First-principles data

Experimentally, WNiO4 (P2/c) has a smallest direct gap of 3.0 eV (nanostructure, UV-Vis-NIR absorbance). HSE06 predicts that monoclinic WNiO4 has a theoretical minimum direct energy gap of 4.06 eV. r2SCAN predicts that cubic Sn3Sc4 [I-43d] has a theoretical band gap Eg of 0.00 eV.